Simulation summary

| Compound | Symmetry | System | Method | Remark | Result | experiment |
|---|---|---|---|---|---|---|
| rhombohedral AlGa$_{5}$N$_{6}$ | R3 | - | PET-OMat-S (machine-learned potential) | - | shear modulus (Hill average) 114.9 GPa; Young's modulus (Hill average) 281.7 GPa; elastic constant C11 336.9 GPa; elastic constant C12 105.9 GPa; elastic constant C13 73.04 GPa; elastic constant C33 366.5 GPa | - |
| Zn2SSe | P3m1 | -2.4% biaxial strain in the (0001) plane | Stillinger-Weber (force field) | - | volume 20.8 Å³ per atom | - |
| Li3N-type sodium nitride | - | +3.38% shear strain between [0001] and [1-100] | GGA-PBE | doubtful | density of states within about 0.2 eV of the Fermi level 0.102 states/eV per atom | - |
| cubic Al$_{2}$CuSe$_{4}$ | Fd$\bar{3}$m | - | GGA-PBEsol | without LO-TO splitting | highest zone-center phonon 307 cm⁻¹ | - |
| tetragonal ordered CaZr$_{0.5}$Ti$_{0.5}$O$_{3}$ | P4mm | - | HSE | - | theoretical smallest direct gap 4.748 eV | - |
| tetragonal MnCuSb | I$\bar{4}$m2 | -2% biaxial strain in the (001) plane | GGA-PBEsol | - | density of states within about 0.4 eV of the Fermi level 0.340 states/eV per atom; largest spin moment on one atom 4.176 μB | unstrained MnCuSb (cubic, F-43m): ordered moment 3.9 μB (for Mn, 4.2 K) |
| rhombohedral yttria | R$\bar{3}$c | - | GGA-PBEsol | - | volume 14.3 Å³ per atom | Y2O3 (Ia-3): volume 14.91 Å³/atom (diffraction) |
| SnSi5 | P3m1 | on the lattice of GeSi5 | GGA-PBE | - | elastic constant C44 44.23 GPa; Poisson's ratio (Hill average) 0.316; longitudinal speed of sound in a polycrystal 6.852 km/s; transverse speed of sound in a polycrystal 3.551 km/s; elastic Debye temperature 429.4 K | - |